Simulation summary

KCrOsO6 (#149), (11-20) surface plane, film thickness 5.1 Å | PBEsol (remark: not the ground state) | largest spin moment on one atom 0.798 μB
Sc3AsS2 (#164), substitutional antimony on the arsenic site (Sb_As), 1 of 4 replaced | SOGGA | density of states within about 0.4 eV of the Fermi level 0.416 states/eV per atom
ZnSi2O5 (#63), (001) surface plane, film thickness 9.7 Å | mTASK | electron affinity 1.97 eV
MoAs (#187), (11-20) surface plane, film thickness 5.0 Å | r²SCAN | surface energy 1.54 J/m²
Mn2Co4Ga2C (#139) | r²SCAN (remark: doubtful: it relaxed to a cell whose proportions differ from the given one's by over 8%) | lowest optical phonon at the zone centre (negative if imaginary) 99.30 cm⁻¹
Nb2Cu (#140), (101) surface plane, film thickness 13.3 Å | r²SCAN | mean distance to the nearest neighbour 2.574 Å | distance between the film's outermost nuclei 11.82 Å | shortest distance between two atoms 2.420 Å
VNiGe (#62), (001) surface plane, film thickness 7.0 Å | PBEsol | surface energy 2.34 J/m²
Ge3STe2 (#1), substitutional phosphorus on the sulfur site (P_S) (site 2 of 2), 1 of 8 replaced | PBEsol | lattice constant a 4.202 Å | lattice constant b 7.059 Å | lattice constant c 10.54 Å | mean distance from the doped site to its 3 nearest neighbours 2.486 Å | change in volume per atom -0.918 %
W3Mo (I4/mmm) | PET-OMat-S (machine-learned potential) | energy of formation -0.01 eV per atom
Ba2BiSbO6 (#148) | PBEsol | computed band gap 1.83 eV
Pt2S3Se, neutral S-on-Se antisite in a sheet, 36-atom cell | r²SCAN | computed widest gap near the Fermi level 1.839 eV | computed gap between filled and empty levels 1.839 eV
Fe2Pd8Ag, (100) film, about 13 Å thick (on the ordered crystal's own axes), with Mn for the outermost Fe | HSE06 | density of states within about 0.2 eV of the Fermi level 0.359 states/eV per atom | spin polarisation near the Fermi level -34.91 % | largest spin moment on one atom 4.475 μB
CaPdBN (#129), substitutional barium on the calcium site (Ba_Ca), 1 of 16 replaced | r²SCAN | substitution energy 1.16 eV
Ca2BiAs (#123), substitutional tin on the bismuth site (Sn_Bi), 1 of 8 replaced | optB88-vdW | substitution energy 0.33 eV
Sr6AlInO2 (Fm-3m) | PBEsol | volume 27.1 Å³ per atom
SrMg5Se2S4 (C2) | PET-OMAD-S (machine-learned potential) | energy of formation -1.50 eV per atom
Ni6ZnAl8 (#148), neutral nickel-on-aluminum antisite defect (Ni_Al) (6-fold site), 60-atom simulation cell | PBEsol | density of states within about 0.4 eV of the Fermi level 0.401 states/eV per atom
Si6C (#160) | AM05 | density of states within about 0.4 eV of the Fermi level 0.097 states/eV per atom
Cd4ZnSe2Te3 (#44), (010) surface plane, film thickness 6.6 Å | HSE06 | surface energy 0.29 J/m²
inverse Heusler Fe2CoGe, substitutional aluminum on the germanium site (Al_Ge), 1 of 8 replaced | r²SCAN | substitution energy -0.63 eV
Pd8SbP2 (C2/m) | PET-OMAD-S (machine-learned potential) | lowest optical phonon at the zone centre (negative if imaginary) 38.59 cm⁻¹
δ-Pd2Al3 (P-3m1), Cr substituting for Al (6-fold site), 1 in 27 | HSE06 | density of states within about 0.4 eV of the Fermi level 0.220 states/eV per atom | spin polarisation near the Fermi level 7.04 % | net spin moment of the cell 4.48 μB | largest spin moment on one atom 3.919 μB
SrWO4 (#15), substitutional scandium on the strontium site (Sc_Sr), 1 of 4 replaced | r²SCAN | lattice constant a 7.365 Å | lattice constant b 11.50 Å | lattice constant c 5.221 Å | mean distance from the doped site to its 8 nearest neighbours 2.314 Å | change in volume per atom -8.624 %
MnCuO2 (#98) | SevenNet-l3i5 (machine-learned potential) | bulk modulus 128 GPa [measured: MnCuO2 (monoclinic distorted delafossite, C2/m): bulk modulus = 116 GPa (powder, synchrotron XRD in diamond anvil cell)]